Calculations on Zr<sub>2</sub>B<sub>3</sub> (Cmcm) with r²SCAN with the coupling to phonons yield an electronic heat capacity coefficient calculated with r2SCAN, after any correction for spin-orbit interaction of 5.31 mJ/(mol K²).
With r²SCAN with spin-orbit coupling, we obtain for ordered In<sub>0.75</sub>Ga<sub>0.25</sub>Sb (P-43m) a signed inversion gap at the r2SCAN level (positive if normal, negative if inverted) of -0.10 eV.
With HSEsol, we obtain for AlInO<sub>3</sub> (P6<sub>3</sub>/mmc) an atomic volume of 10.6 A^3/atom.
Calculations on GaMg<sub>2</sub>SbO<sub>6</sub> (R3) with r2SCAN meta-GGA yield an aa component of the lattice thermal conductivity tensor at 300 K (BTE with r2SCAN force constants) of 11.90 W/mK, a b-axis lattice thermal conductivity at 300 K from the Boltzmann transport equation with r2SCAN of 11.90 W/mK, a c-axis lattice thermal conductivity at 300 K from the Boltzmann transport equation with r2SCAN of 13.64 W/mK, a phonon mean free path at 50% cumulative lattice thermal conductivity at 300 K (BTE, r2SCAN) of 72.0 nm, an isotopically pure average lattice thermal conductivity at 300 K (r2SCAN, BTE) of 12.59 W/mK and a relative weight of four-phonon processes in the scattering of heat-conducting phonons at 300 K (r2SCAN Boltzmann transport) of 3.9 %.
With r²SCAN+rVV10, we obtain for InNaGe<sub>2</sub>O<sub>6</sub> pyroxene a crystallographic density D<sub>x</sub> of 5.09 g/cm3, a decomposition energy ΔE<sub>d</sub> (compound minus competing phases) of -9 meV/atom and an E<sub>coh</sub> per atom of 4.86 eV/atom.
Calculations on Ta<sub>2</sub>NiMg<sub>2</sub>O<sub>8</sub> (C2/m) with HSE06 hybrid DFT yield a calculated smallest direct band-gap energy E<sub>g</sub>,dir of 3.90 eV and a calculated E<sub>gap</sub> with SO coupling of 3.89 eV.
Calculations on Mg2ScCr3S8 (R-3m) with HSE06 hybrid DFT yield a calculated smallest direct band-gap energy E<sub>g</sub>,dir of 2.89 eV.
With r2SCAN meta-GGA, we obtain for the (211) surface of Ta3B2 (P4/mbm) a vacuum work function of 4.06 eV.
With r2SCAN meta-GGA, we obtain for La<sub>3</sub>SbN<sub>2</sub> (Pmmn) a crystallographic density D<sub>x</sub> of 6.37 g/cm3, a decomposition energy ΔE<sub>d</sub> (compound minus competing phases) of 13 meV/atom and an E<sub>coh</sub> per atom of 5.54 eV/atom.
With r2SCAN meta-GGA, we obtain for RuNiBa<sub>2</sub>O<sub>6</sub> (Fm-3m) a bulk modulus of 145 GPa.
With Boltzmann equation in r²SCAN+rVV10, we obtain for InCdAgSe<sub>3</sub> (I-42d) (temperature: 300) a r²SCAN+rVV10 κ<sub>l</sub>,avg at T = 300 K of 0.801 W/mK, a 300 K lattice thermal conductivity (LTC) in the lowest-κ direction from r2SCAN Boltzmann transport calculations of 0.79 W/mK, a lattice thermal conductivity anisotropy ratio κ<sub>max</sub>/κ<sub>min</sub> at 300 K (BTE, r2SCAN) of 1.03 and a mean phonon Γ/ω at 300 K (r2SCAN BTE) of 4.53 %.
With r2SCAN meta-GGA, we obtain for NpCdO<sub>4</sub> (Cmmm) (remark: without LO-TO splitting) a top zone-centre optical mode of 710 cm-1.
With r2SCAN meta-GGA, we obtain for the Al<sub>15</sub>Rh<sub>7</sub>Ti<sub>8</sub>(011) surface (Imm2) an E<sub>surf</sub> of 2.08 J/m².
With r²SCAN with independent particles and G0W0's gap, at long wavelengths, we obtain for Sr<sub>2</sub>SbCl (R-3m) an independent-particle birefringence Δn in the long-wavelength limit of 0.009 and a zero-frequency IPA refractive index n(0) of 2.35.
Calculations on Bi<sub>2</sub>Pd<sub>2</sub>Ac (P2<sub>1</sub>/m) with the Boltzmann equation for a metal (on r²SCAN's electron-phonon coupling, with PBEsol's spin-orbit correction) yield an electron λ<sub>mfp</sub> (300 K, r2SCAN, any SOC correction applied) of 4.0 nm, a phonon contribution to the electrical resistivity at 300 K of 75.41 micro-ohm cm, a r2SCAN resistivity of a square wire of width 8 nm at 300 K, including any spin-orbit correction of 79.7 micro-ohm cm, a Drude momentum relaxation time of electrons at 300 K in r2SCAN, with any spin-orbit coupling correction included of 7.5 fs, a maximum-to-minimum directional resistivity ratio from r2SCAN with any spin-orbit coupling correction of 2.34 and a ρ<sub>ph</sub>(300 K) along the best-conducting direction (r2SCAN, SOC-corrected where applicable) of 56.59 micro-ohm cm.
With r2SCAN meta-GGA, we obtain for Li₂MnSe₄Sn (Pc) a highest magnetic moment on any atom of 4.29 μ_B, a μ<sub>0M</sub> of 0.00 T and a ferromagnetic stabilization energy relative to the lowest competing magnetic order of -7 meV per magnetic atom.
Calculations on LiInS2 (Pna21) with strained cells' stresses (r²SCAN+rVV10) yield an AMSET input longitudinal modulus of 66 GPa.
With r²SCANh, we obtain for NiCs<sub>2</sub>Cl<sub>5</sub> (P4/mmm) a highest magnetic moment on any atom of 0.98 μ_B, a μ<sub>0M</sub> of 0.00 T and a ferromagnetic stabilization energy relative to the lowest competing magnetic order of -98 meV per magnetic atom.
Calculations on FeTiAs (P-62m) with Meep, on r²SCAN yield a wire-grid extinction ratio (ER) at λ = 248 nm of 36.7 dB and a wire grid polarizer transmission (248 nm) of 43 %.
With HSE06 hybrid DFT, we obtain for Al<sub>4</sub>ZnAs<sub>4</sub>S (R3m) a calculated smallest direct band-gap energy E<sub>g</sub>,dir of 2.30 eV and a calculated E<sub>gap</sub> with SO coupling of 2.02 eV.
With G0W0@r²SCAN (with r²SCAN's spin-orbit coupling added), we obtain for pyrite-type ZnSe2 (Pa-3) a calculated smallest direct gap from G0W0 with spin-orbit coupling of 2.03 eV and a smallest vertical gap minus band gap by single-shot GW including spin-orbit effects of 0.31 eV.
With HSE06 with spin-orbit coupling, we obtain for InCuP<sub>2</sub>Se<sub>6</sub> (R-3) a calculated band gap E<sub>g</sub> of 1.60 eV.
With r2SCAN meta-GGA, we obtain for the ScCrB<sub>2</sub>O<sub>6</sub>(01-12) surface (R-3) an E<sub>surf</sub> of 1.29 J/m².
With r2SCAN meta-GGA, we obtain for Sc<sub>6</sub>SbS<sub>5</sub> (C2/m) an atomic volume of 19.0 A^3/atom.
Calculations on Fe2Al3 (I4/mmm) with r2SCAN meta-GGA yield a magnetic moment of 0.00 μB/atom.
With r2SCAN meta-GGA, we obtain for Heusler Co2FeSn (Fm-3m) a magnetic moment of 1.50 μB/atom. In experiments on Co2FeSn (Fm-3m), the saturation moment per atom is 1.295 μB (film, 5 K, magnetometry).
Calculations on A15 AuNb<sub>3</sub> with r2SCAN meta-GGA yield a ΔE<sub>f</sub> of -0.13 eV/atom.
Calculations on W<sub>2</sub>NbTaS<sub>8</sub> (Pmm2) with HSE06 hybrid DFT yield an atomic volume of 20.6 A^3/atom.
Calculations on Sc<sub>2</sub>SiTe<sub>4</sub> (C2/m) with r²SCAN+rVV10 yield a ΔE<sub>f</sub> of -0.90 eV/atom.
Calculations on the (100) surface of NaNO2 (Imm2) with r2SCAN meta-GGA yield an E<sub>surf</sub> of 0.25 J/m².
Calculations on the (01-12) surface of TlSn2Se3 (P-3m1) with r²SCAN+rVV10 yield an E<sub>surf</sub> of 0.36 J/m².
With HSE06 hybrid DFT, we obtain for Co<sub>2</sub>BiO<sub>6</sub> (P4<sub>2</sub>/mnm) a calculated band gap E<sub>g</sub> of 0.00 eV.